Compound  Symmetry  System  lab value  Method  Remark  Result
TaPt6Al  No. 123  -  -  PET-OMat-S (machine-learned potential)  -  volume 16 Å³/atom
Mg4La5Y3  No. 139  -  -  DFT-PBEsol  -  bulk modulus 36 GPa
LaYBi2  No. 166  biaxially strained by -1% in the (10-10) plane  -  r²SCAN+SOC  -  density of states within about 0.2 eV of the Fermi level 0.153 states/eV per atom; mean Fermi velocity 6.175 10⁵ m/s; energy relative to the unstrained cell 2.020 meV/atom; mean in-plane stress, positive in tension -0.960 GPa
Sn6SiO8  No. 216  under 7.5 GPa pressure  Sn6SiO8 (P63mc) at ambient pressure: volume = 18.77 Å³/atom (diffraction)  MACE-MPA-0 (machine-learned potential)  -  volume 16 Å³/atom
CdHfF6  No. 225  under 16 GPa pressure  -  DFT-PBEsol  without LO-TO splitting  highest zone-center phonon 798 cm-1
Mg2STe  R3m  +3% shear strain between [1-100] and [0001]  -  DFT (LDA)  -  calculated smallest direct gap 1.411 eV
B2 RhAl  Pm-3m  -1% biaxial strain in the (111) plane  -  DFT-HSE06  -  density of states within about 0.2 eV of the Fermi level 0.170 states/eV per atom; mean Fermi velocity 8.045 10⁵ m/s; energy relative to the unstrained cell 3.300 meV/atom; mean in-plane stress, positive in tension -4.216 GPa
ScInN2  R3m  +1.5% uniaxial strain along [0001]  -  GW (G0W0@HSE06)  -  calculated band gap 2.3 eV
PtPd2Li  No. 123  -  -  r²SCAN+rVV10  -  density of states within about 0.2 eV of the Fermi level 0.757 states/eV per atom; mean Fermi velocity 3.949 10⁵ m/s
Zn4O3S  No. 121  under 12 GPa pressure  -  r²SCAN+D3(BJ)  -  static dielectric constant 8
LaAuSb2  P4/nmm  -  -  DFT-PBEsol  -  density of states within about 0.2 eV of the Fermi level 0.305 states/eV per atom
Ta3Hg  Pm-3n  -  -  SevenNet-0 (machine-learned potential)  without LO-TO splitting  highest zone-center phonon 175 cm-1
Cd2Si2AsSb3  No. 5  -  -  PET-OMat-S (machine-learned potential)  -  formation energy 0.0 eV/atom
ruthenium oxide (RuO2)  No. 205  -  RuO2 (P42/mnm): volume = 10.45 Å³/atom (diffraction)  DFT-PBEsol  -  volume 9 Å³/atom
BaCa2LaNi  No. 123  -  -  DFT-HSE06  -  calculated band gap 0.0 eV
Rb2Cu2HfS4  C222  +3% uniaxial strain along [001]  -  AM05  -  energy relative to the unstrained cell 4.405 meV/atom; uniaxial stress, positive in tension 1.945 GPa
SrPtAs2O8  C2/m  -  -  DFT-PBEsol  -  calculated band gap 1.5 eV
LiGa3As2Te2  No. 115  -  -  DFT-HSE06  -  formation energy -0.6 eV/atom
4H-germanium  No. 194  biaxially strained by +3.6% in the (11-20) plane  -  SCAN  -  calculated band gap 0.0 eV
WV3S6Te2  No. 156  -  -  r²SCAN+rVV10  without LO-TO splitting  highest zone-center phonon 417 cm-1
V3Cu5  No. 38  -  -  PET-OMat-S (machine-learned potential)  without LO-TO splitting  highest zone-center phonon 269 cm-1
Mg2CdHgS2Se2  No. 25  biaxially strained by -1.5% in the (010) plane  -  DFT (LDA)  -  energy relative to the unstrained cell 3.005 meV/atom; mean in-plane stress, positive in tension -1.231 GPa
Mo6IrCu  No. 123  -  -  DFT (LDA)  -  density of states within about 0.2 eV of the Fermi level 0.754 states/eV per atom
AlB2-type ScZn2  -  -  -  DFT-PBEsol  -  elastic constant C13 52.52 GPa; elastic constant C33 111.3 GPa; elastic constant C44 53.26 GPa; Drude plasma energy (mean over directions) 5.629 eV; Drude plasma energy (in the basal plane) 4.906 eV; Drude plasma energy (along c) 6.850 eV